[r2SCAN+rVV10] elpasolite Cs2NaDyBr6: V/N = 35.1 Å3/atom
[hybrid DFT (HSE06)] EuCd2Sb2 in P-3m1: computed electronic band gap = 0.35 eV; vs measured: band gap = 0.52 eV (4 K, infrared transmission edge)
[DFT (r2SCAN)] Na2LaBiO4 in P2/m: VB1–VB2 splitting = 1.18 eV
[DFT (r2SCAN)] YMn3Ni2 in Cmmm: imaginary part of the interband dielectric function at 3 eV = 14, imaginary part of the interband dielectric function at 5 eV = 7.2
[DFT (r2SCAN)] Ti2RuAl3 in P63/mmc: V/N = 15.4 Å3/atom
[DFT (r2SCAN)] Fe3Mo5N8 in C2/m: volume scaling exponent of the magnetic moment = 0.30, bulk modulus −V(∂P/∂V) = 277 GPa
[DFT (r2SCAN)] CaCu3S3 in R-3: N(E_F) = 0.60 per eV per atom
[DFT (r2SCAN)] Mg8InGa2 in C2/m: shear elastic modulus = 18.7 GPa, Young modulus = 49.3 GPa, ν = 0.32, mass per unit volume = 3.20 g cm⁻³, bulk modulus −V(∂P/∂V) = 44.7 GPa, universal anisotropy index A^U = 0.58
[DFT (r2SCAN)] Ca2SnIrO6 in P21/c: electron DOS effective mass = 12 m_e, N_c at room temperature = 1.1e+21 cm⁻³, energy separation to the next conduction band of the same spin = 0.00 eV, hole effective mass m_h* = 5.3 m_e, hole density-of-states effective mass = 9.4 m_e, 300 K effective density of valence-band states N_V = 7.2e+20 cm⁻³
[r2SCAN+rVV10] K2OsI2Cl4 in C2/m: m_h at 20° to the (001) plane normal = 3.5 m_e, hole eff. mass (b direction) = 12 m_e
[r2SCAN+rVV10] CsCdNpTe3 in Cmcm: J_s = 0.20 T
[r2SCAN+rVV10] NaCuCrTe3 in P21/m: Cu 3d PDOS at E_F (states/eV/Cu atom) = 0.23, Cr 3d PDOS at E_F (states/eV/Cr atom) = 0.19, Te 5s PDOS at E_F (states/eV/Te atom) = 0.006, Te 5p PDOS at E_F (states/eV/Te atom) = 0.40
[r2SCAN+U] NaLi2CrF6 in R3: 300 K effective density of valence-band states N_V = 3.2e+21 cm⁻³, splitting between the top valence band and the next same-spin band = 0.00 eV, absolute energy difference between the majority- and minority-spin VBMs = 2.32 eV
[DFT (r2SCAN)] ZrIrPdIn in F-43m: number of electrons in occupied 4d states per Zr atom = 2.9, occupied Zr 4d band center relative to the Fermi level = -3.12 eV, number of electrons in occupied 5d states per Ir atom = 8.1, occupied Ir 5d band center relative to the Fermi level = -2.87 eV, number of electrons in occupied 4d states per Pd atom = 9.3, occupied Pd 4d band center relative to the Fermi level = -3.67 eV
[DFT (r2SCAN)] YFe2Co2 in I4/mmm: imaginary part of the interband dielectric function at 3 eV = 15, imaginary part of the interband dielectric function at 5 eV = 5.7
[DFT (r2SCAN)] Rb2Pa(BO3)2 in R-3m: rubidium electric field gradient (V_zz) = 3.96 ×10²¹ V/m², electric field gradient asymmetry η at the rubidium nucleus = 0.00, Rb quadrupolar coupling constant C_Q (absolute value) = 12.8 MHz, highest nuclear quadrupole resonance frequency of rubidium = 6.38 MHz, boron electric field gradient (V_zz) = 2.65 ×10²¹ V/m², electric field gradient asymmetry η at the boron nucleus = 0.00
[DFT (r2SCAN)] Pd6AlSn in P4/mmm, 119Sn Mössbauer spectrum: Sn isomer shift δ (vs. CaSnO3 or SnO2) = 1.73 mm/s, Sn quadrupole splitting = -0.14 mm/s, tin electric field gradient (V_zz) = 1.68 ×10²¹ V/m², electric field gradient asymmetry η at the tin nucleus = 0.00
[r2SCAN+U] KCrAs2O7 in P-1: m_e* at 3° from b = 1.2 m_e, electron effective mass in a direction tilted 9 degrees from the c axis = 3.5 m_e, electron mass in a direction 2° away from the perpendicular to the b–c plane = 17 m_e
[r2SCAN+rVV10] Ba2CeMnS5 in Cmc21: NN Mn–S separation = 2.32 Å, NN Ce–S separation = 2.64 Å, NN Ba–S separation = 3.07 Å
[r2SCAN+rVV10] La4SbSe2S in Imma: reflectance dip wavelength = 670 nm, reflectance at the dip = 13 %
[DFT (r2SCAN)] Cu3ZnMn4O12 in Im-3: average on-site plus induced spin moment μ_s per Cu = 0.81 Bohr magnetons, average on-site plus induced spin moment μ_s per Mn = 2.85 Bohr magnetons
[DFT (r2SCAN)] MgRh7 in Fm-3m: Rh 4d PDOS at E_F (states/eV/Rh atom) = 1.03
[DFT (r2SCAN)] Sr3La2PuN6 in C2/m: lanthanum electric field gradient (V_zz) = 16.1 ×10²¹ V/m², electric field gradient asymmetry η at the lanthanum nucleus = 0.38, La quadrupolar coupling constant C_Q (absolute value) = 80.4 MHz, highest nuclear quadrupole resonance frequency of lanthanum = 17.0 MHz
[DFT (r2SCAN)] Ti2Mo5 in R-3m: Ti 3d PDOS at E_F (states/eV/Ti atom) = 0.87, Mo 4d PDOS at E_F (states/eV/Mo atom) = 0.51